Computed values

Task: estimate the HSE06 fit to orders, Monte Carlo result for tetragonal As$_{2}$Mn$_{2}$Zn (P4$_{2}$/nmc, No. 137) (remark: classical, and 398 K with the quantum factor).
Answer: antiferromagnetic ordering temperature T_N by HSE06 total-energy mapping 283 K

Task: estimate the HSE06 fit to orders, Monte Carlo result for rhombohedral HfO$_{3}$V (R3c, No. 161) (transition: Néel).
Answer: antiferromagnetic ordering temperature T_N by HSE06 total-energy mapping 86 K

Task: estimate the HSE06 fit to orders, Monte Carlo result for tetragonal FeLaMoO$_{6}$Sr (P$\bar{4}$2c, No. 112) (couplings: orders-hse06, transition: Néel, kelvin: 300) (remark: classical, and 481 K with the quantum factor).
Answer: antiferromagnetic ordering temperature T_N by HSE06 total-energy mapping 278 K

Task: estimate the HSE06 fit to orders, Monte Carlo result for tetragonal BaO$_{9}$Sr$_{2}$Tc$_{3}$ (I4/mmm, No. 139) (transition: Néel).
Answer: antiferromagnetic ordering temperature T_N by HSE06 total-energy mapping 866 K

Q: What does HSE06 fit to orders, Monte Carlo give for hollandite-type MnO$_{2}$ (transition: Néel) (remark: from a model that lacks a coupling along its rows)?
A: The antiferromagnetic ordering temperature T_N by HSE06 total-energy mapping is 67 K.
In the lab, MnO2 (I4/m) shows a Néel temperature of 24.5 K (α, bulk).

Q: What does HSE06 fit to orders, Monte Carlo give for orthorhombic BiFe$_{2}$O$_{6}$Sb (Cmc2$_{1}$, No. 36) (transition: Néel)?
A: The antiferromagnetic ordering temperature T_N by HSE06 total-energy mapping is 274 K.

Q: What does HSE06 fit to orders, Monte Carlo give for T-CuLa$_{2}$O$_{4}$ (I4/mmm, No. 139) (transition: Néel)?
A: The antiferromagnetic ordering temperature T_N by HSE06 total-energy mapping is 218 K.
Experimentally, it has a Néel temperature of 317 K (K2NiF4 type).

Task: estimate the HSE06 fit to orders, Monte Carlo result for monoclinic Fe$_{2}$O$_{5}$P (C2/c, No. 15) (transition: Néel).
Answer: antiferromagnetic ordering temperature T_N by HSE06 total-energy mapping 353 K
Measurements on Fe2O5P (Pnma) find a Néel temperature of 250 K.